Simulation summary

| crystal | symmetry | observed | functional | volume [A^3/atom] |
|---|---|---|---|---|
| thortveitite-type cobalt pyrophosphate | - | volume 11.36 Å³/atom (298 K, diffraction) | MACE-MPA-0 (machine-learned potential) | 11 |
| rhombohedral Zr2C (dizirconium carbide) | R-3m, rhombohedral | - | DFT-PBEsol | 17 |
| orthorhombic Ba3SrZr2S4Te4 | Amm2, orthorhombic | - | DFT-r2SCAN | 31 |
| tetragonal K2CdGeSe4 | I-42m, tetragonal | - | DFT-r2SCAN | 28 |
| Hf2IrGa3 | R-3m | - | DFT-PBEsol | 16 |
| monoclinic Pb3SnSe4 | C2/m, monoclinic | - | DFT-PBEsol | 28 |
| tetragonal Ni5Pt3Si4 | I-42m, tetragonal | - | PET-OMat-S (machine-learned potential) | 14 |
| MnCoPdAu6 | Cm | - | DFT-r2SCAN | 16 |
| monoclinic Al6P5Sb | C2, monoclinic | - | DFT-PBEsol | 22 |
| monoclinic Sn2TiPtS4Te4 | Cm, monoclinic | - | PET-MAD-S 1.6 (machine-learned potential) | 26 |
| orthorhombic Cr6FeCoB4 | Amm2, orthorhombic | - | MACE-MPA-0 (machine-learned potential) | 9 |
| rhombohedral Ca3GeN3 | R-3, rhombohedral | - | DFT-PBEsol | 16 |